RPBE run on TaNbP2 [#44] finished: cell volume per atom = 16.1 A^3/atom
PBE run on anti-Th3P4-type La4Sb3, -1.6% [111] uniaxial strain finished: cell volume per atom = 32.5 A^3/atom [experiment: unstrained La4Sb3 (I-43d): volume 32.08 Å³/atom (diffraction)]
PBEsol run on LaFeO3 [Pm-3m], at 3 GPa finished: cell volume per atom = 10.9 A^3/atom [experiment: LaFeO3 (Pnma) at ambient pressure: volume 12.11 Å³/atom (diffraction)]
PBE run on TaWMo2 [#10], biaxial ε∥ = -2%, (001) plane finished: cell volume per atom = 16.1 A^3/atom
PBEsol run on GeSi3O8 [#10], biaxial ε∥ = +1%, (001) plane finished: cell volume per atom = 8.3 A^3/atom
PET-OMat-S (machine-learned potential) run on Ag6ZnSi [#25], biaxial ε∥ = +1.5%, (001) plane finished: cell volume per atom = 17.3 A^3/atom
PBE run on WC-type NbN [P-6m2] finished: cell volume per atom = 11.0 A^3/atom [experiment: volume 10.44 Å³/atom (diffraction)]
PBEsol run on HfSi3C3Sn [Cm] finished: cell volume per atom = 13.7 A^3/atom
optB88-vdW run on Li2Au3F6 [C2/m] (remark: doubtful: it relaxed to a cell whose proportions differ from the given one's by over 8%) finished: cell volume per atom = 13.0 A^3/atom
PBEsol run on Pb3ZrTi2O9 [#65], P = 2.5 GPa finished: cell volume per atom = 12.6 A^3/atom
SevenNet-l3i5 (machine-learned potential) run on Mg14ZnSb [#187] finished: cell volume per atom = 22.4 A^3/atom
GFN1-xTB (tight binding) run on GaAl2As3 [Imm2], -2.4% uniaxial strain along [100] finished: cell volume per atom = 22.2 A^3/atom
PBE run on ZrTiO4 [Pmn21], -0.5% biaxial strain in the (001) plane finished: cell volume per atom = 11.8 A^3/atom
r2SCAN run on zinc-blende TiC [F-43m] finished: cell volume per atom = 13.1 A^3/atom [experiment: TiC (Fm-3m): volume 10.13 Å³/atom (diffraction)]
GFN1-xTB (tight binding) run on GeSi3 [#156], P = 8 GPa finished: cell volume per atom = 20.9 A^3/atom
PBEsol run on TaVS5 [#107] finished: cell volume per atom = 31.0 A^3/atom